Within r2SCAN, from the Fermi surface, Mo3Re [Fm-3m] is found to have a mean plasma frequency of 8.56 eV. CsRbSeO4 [Cmcm] was studied in r²SCAN, where its density equals 3.96 g/cm³, its energy above competing phases equals 23 meV/atom and its cohesive energy equals 3.72 eV/atom. perovskite YGaO3 was studied in DD-r2SCANH with spin-orbit coupling, where its excess of the least direct gap over the band gap by DD-r2SCANH equals 0.00 eV. Within r2SCAN+rVV10, Tl2C2O4 (thallous oxalate) [P2_1/c] is found to have a lowest optical vibration at Γ of 39 cm⁻¹ and a highest vibration at Γ, with the longitudinal shift of 1647 cm⁻¹. Within r²SCAN, Ta2O5 [C2/m] is found to have a static dielectric constant of 37.3. In the lab, Ta2O5 (phase not stated) shows a static permittivity of 25 (298 K, approximate). Cs2LiTbF6 [Fm-3m] was studied in r²SCAN, where its density equals 5.30 g/cm³. LuNiC2 [Amm2] was studied in a learned potential, at 300 K with vibrations, on a structure that the potential relaxed and DFT didn't, where its volume at 300 K with vibrations by a learned potential equals 11.50 Å³ per atom. Within r2SCAN+rVV10, SrAgGe [P63/mmc] is found to have a formation energy of -0.46 eV/atom. Within r2SCAN, at 300 K with vibrations, LiNi2Ga3 [P-3m1] is found to have a volume at 300 K with vibrations by r2SCAN of 12.48 Å³ per atom. Within r2SCAN+rVV10, TlErP2Se6 [P21] is found to have a lowest optical vibration at Γ of 34 cm⁻¹, a highest vibration at Γ, with the longitudinal shift of 509 cm⁻¹ and a mean frequency of the polar vibrations of 67 cm⁻¹. Within r²SCAN, Cu2ScS4 [P-3m1] is found to have a density of 3.82 g/cm³, an energy above competing phases of -31 meV/atom, a cohesive energy of 4.36 eV/atom and a states at Fermi level of 0.25 per eV per atom. Within r2SCAN+rVV10, SiCH2Br2 [C222_1] is found to have a net magnetic moment of 0.00 μB/atom. Re2Si [P6_3/mmc] was studied in r²SCAN, where its formation energy equals -0.09 eV/atom. Within r2SCAN+rVV10, KWO2N [Pmc2_1] is found to have a calculated band gap of 1.65 eV. ThGe2 (thorium digermanide) [Cmmm] was studied in r²SCAN, where its density equals 8.88 g/cm³, its energy above competing phases equals -50 meV/atom, its cohesive energy equals 5.24 eV/atom and its states at Fermi level equals 0.32 per eV per atom. Measurements on ThGe2 (phase not stated) find a density of 8.64 g/cm³ (theoretical). Within HSE, Mg2P2Se6 [R-3] is found to have a calculated least direct gap of 3.01 eV. Within r2SCAN+rVV10, CsCu2I3 [Cmcm] is found to have a formation energy of -0.72 eV/atom. SrBr2 (strontium dibromide) [Pmn2_1] was studied in evGW0, where its calculated band gap equals 7.07 eV. TlCu3Te3 [Immm] was studied in PBEsol, quasi-harmonic to first order, where its mean linear thermal expansion at 300 K by PBEsol equals 24.2 10⁻⁶/K, its mean Grüneisen parameter at 300 K by PBEsol equals 1.32 and its thermal pressure coefficient at 300 K by PBEsol equals 2.19 MPa/K. Sb2OS2 (antimony oxysulfide) [P2_1/m] was studied in r2SCAN+D4, where its volume equals 21.3 Å³/atom. When Sb2OS2 (P-1) is measured, the volume is 21.36 Å³/atom (diffraction). Within r²SCAN, ZnGa2O4 (zinc gallium oxide) [I-42d] is found to have a density of 5.37 g/cm³, an energy above competing phases of 69 meV/atom and a cohesive energy of 4.59 eV/atom. As measured, ZnGa2O4 (Fd-3m) has a density of 6.1544 g/cm³. Within r²SCAN, RhIrSi2 [P2_1/m] (remark: the magnetic order is undecided) is found to have a largest atomic moment of 0.10 μB, a magnetisation of 0.02 T, a size of the spin polarisation at Fermi level of 9 % and a lead of parallel spins over the best other order of 2 meV per magnetic atom. Within r²SCAN, beta-zirconium monosilicide [Cmcm] is found to have a phonon-limited resistivity at 300 K along the best direction of 11.42 μΩ cm, a ratio of the highest to the lowest resistivity by direction of 1.31, a phonon-limited resistivity at 77 K by Ziman's formula in r2SCAN of 1.29 μΩ cm, a rise of the phonon-limited resistivity with temperature at 300 K in r2SCAN of 0.40 % per K, a Drude lifetime of the electrons at 300 K in r2SCAN of 27.1 fs and a plasma energy in r2SCAN of 3.67 eV. Ta3O7F [Pmma] was studied in r²SCAN, where its electronic permittivity equals 4.57.